DFT results

compound & symmetry & system & theory & remark & result & experiment \\
\hline
CaGe4Ir4Sr & Cmmm & (001) biaxial strain, ε = +0.5% & PET-OMat-S (machine-learned potential) & - & elastic strain energy 0.622 meV atom⁻¹; average of the two in-plane principal stresses (tension taken as positive) 1.039 GPa & - \\
InIrZnZr & F-43m & -1% [110] uniaxial strain & MS-B86bl & - & calculated band-gap energy 0.00 eV & - \\
Sr2ZrTiO6 & Pm & - & HSE06 & - & calculated band-gap energy 5.38 eV & - \\
Hg2AgAlTe4 & I-42m & - & WC & doubtful: the gap is so narrow that the bands may be crossed or inverted & calculated E_g (direct) 0.057 eV & - \\
MgTaI4 & R-3m & - & r2SCAN+D3(BJ) & doubtful: a missing or small moment may come from starting with too little spin, or none & DOS near E_F (about ±0.2 eV) 0.368 states/eV per atom & - \\
elemental silicon-III & - & under 1.5 GPa & r²SCAN & without LO-TO splitting & highest-frequency Γ mode without LO–TO splitting 468 cm⁻¹ & Si (Fd-3m) at ambient pressure: highest zone-centre phonon 521 cm⁻¹ (at room temperature, by Raman spectroscopy) \\
Au3Cr & Pm-3m & - & AM05 & - & Debye temperature (elastic) 168.7 K & - \\
nickel(II) stannate & R-3 & -2.25% [11-20] uniaxial strain & HSE06 & - & calculated band-gap energy 3.37 eV & - \\
FeTi4 & I4/m & - & PBEsol & - & wavenumber of the lowest-lying optical phonon at the Brillouin zone centre (negative if imaginary) 93.11 cm⁻¹ & - \\
CuPt5 & P-62m & - & EAM (force field) & - & wavenumber of the lowest-lying optical phonon at the Brillouin zone centre (negative if imaginary) 75.35 cm⁻¹ & - \\
Al3As8In5 & Cm & - & MACE-MPA-0 (machine-learned potential) & - & volume 27.1 Å3/atom & - \\
NiPZn & F-43m & - & PET-OMat-S (machine-learned potential) & - & polycrystalline P-wave velocity 5.000 km/s; v_t (polycrystal) 2.158 km/s; Debye temperature (elastic) 301.4 K & - \\